Calculated properties

We ran DFT (PBE) on a Cu atom occupying a Pt lattice site in L11 PtPd (1 of 16 replaced) and found that its lattice constant a is 2.782 Å, its lattice constant c is 13.70 Å, its mean distance from the doped site to its 12 nearest neighbours is 2.756 Å and its change in volume per atom is -0.601 %. We ran DFT (PBE) on a P atom occupying a S lattice site (site 1 of 3) in trigonal Mo$_2$S$_3$Se [No. 164] (1 of 18 replaced) (remark: doubtful) and found that its net spin moment of the cell is 0.087 μB and its largest spin moment on one atom is 0.012 μB. We ran DFT (PBE) on a (10$\bar{1}$0)-oriented surface of trigonal Sn$_2$PbS$_3$ [No. 164] (14.5 Å thick film) and found that its surface energy is 0.20 J/m². We ran MACE-MPA-0+D3(BJ) (machine-learned potential) on a C atom occupying a N lattice site in rhombohedral strontium nitride bromide [No. 166] (1 of 7 replaced) and found that its substitution energy is 3.26 eV. When orthorhombic Bi$_2$TaSbO$_8$ [No. 71] is calculated with r2SCAN meta-GGA, the mean electron effective mass is 0.39 electron masses. When a (100)-oriented surface of orthorhombic NbMoSi$_4$ [No. 65] (4.6 Å thick film) is calculated with DFT (PBEsol), the density of states within about 0.2 eV of the Fermi level is 0.666 states/eV per atom. When a two-dimensional (2D) nanosheet of tetragonal copper indium ditelluride [No. 115] (5-layer) is calculated with optB88-vdW+U, the ionization potential is 4.72 eV. We ran PBE+D3(BJ) on a two-dimensional (2D) nanosheet of tetragonal CuSnO$_2$ [No. 99] (thickness 1 layer) and found that its mean distance to the nearest neighbour is 2.022 Å, its height between the outermost atoms is 1.558 Å and its lattice constant a is 3.821 Å. We ran optB88-vdW on a (010)-oriented surface of monoclinic Ge$_5$SSe$_2$Te$_2$ [No. 8] (8.0 Å thick film) (remark: doubtful: it includes the strain energy of another functional's geometry) and found that its surface energy is 0.36 J/m². We ran RPBE on a Br atom occupying a Se lattice site (site 1 of 2) in monoclinic Ge$_2$SSe$_3$ [No. 5] (biaxial ε$_∥$ = +2% on (100) ≡ {001}_tet, doping level 1/18) (remark: doubtful: it includes the strain energy of another functional's geometry) and found that its substitution energy is 0.37 eV. When a (11$\bar{2}$0)-oriented surface of hexagonal diyttrium dioxide sulfide [No. 164] (7.6 Å thick film) is calculated with DFT (PBE), the electron affinity is 1.97 eV. When triclinic Ba$_2$Sr$_2$HfZr$_3$O$_{12}$ [No. 2] is calculated with r2SCAN meta-GGA (remark: doubtful), the hole mass (harmonic mean over directions) is 2.038 m_e. When a (100)-oriented surface of anhydrite (anhydrous calcium sulfate) (3.5 Å thick film) is calculated with DFT (PBEsol), the electron affinity is 1.96 eV. We ran DFT (PBE) on orthorhombic MgHg$_2$ZnS$_4$ [No. 25] (remark: doubtful: it includes the strain energy of another functional's geometry) and found that its formation energy is -0.63 eV per atom. We ran r2SCAN meta-GGA on tetragonal Ni$_2$TlS$_2$ [No. 139] and found that its density of states within about 0.2 eV of the Fermi level is 0.883 states/eV per atom. When caesium silver indium chloride double perovskite is calculated with DFT-LDA, the volume is 27.0 Å³ per atom. In experiments on Cs2AgInCl6 (Fm-3m), the volume is 28.68 Å³/atom (213 K, diffraction). We ran PBE+D3(BJ) on a two-dimensional (2D) nanosheet of trigonal SnTaVS$_6$ [No. 149] (2-layer) (remark: doubtful: the cells may differ in a second way, such as a distortion that only some of them made, so their differences needn't come from the stated change) and found that its work function is 5.50 eV. When cubic perovskite KMgF3 [Pm-3m] is calculated with DFT (PBE), the calculated band gap is 6.97 eV. We ran PBEsol+D3 on a two-dimensional (2D) nanosheet of rhombohedral Al$_2$SeS [No. 160] (thickness 1 layer) and found that its electron affinity is 3.99 eV. When a (110)-oriented surface of cubic HfCoSi [No. 216] (6.1 Å thick film) is calculated with DFT (PBEsol), the work function is 4.08 eV. When a (001)-oriented surface of fcc elemental ruthenium (9.4 Å thick film) is calculated with DFT-LDA, the work function is 4.95 eV. In the lab, Ru (P63/mmc) shows a work function of 5.52 eV ((001) face). We ran PBE+D3(BJ) on a two-dimensional (2D) nanosheet of monoclinic PtPdTe$_2$Se$_2$ [No. 6] (thickness 1 layer) and found that its formation energy is -0.11 eV per atom. When trigonal tin(IV) oxide [No. 154] is calculated with MACE-MPA-0 (machine-learned potential), the volume is 19.4 Å³ per atom. In the lab, SnO2 (P42/mnm) shows a volume of 11.91 Å³/atom (diffraction). We ran optB88-vdW on a (100)-oriented surface of orthorhombic TaWN$_2$ [No. 44] (5.8 Å thick film) and found that its work function is 4.78 eV.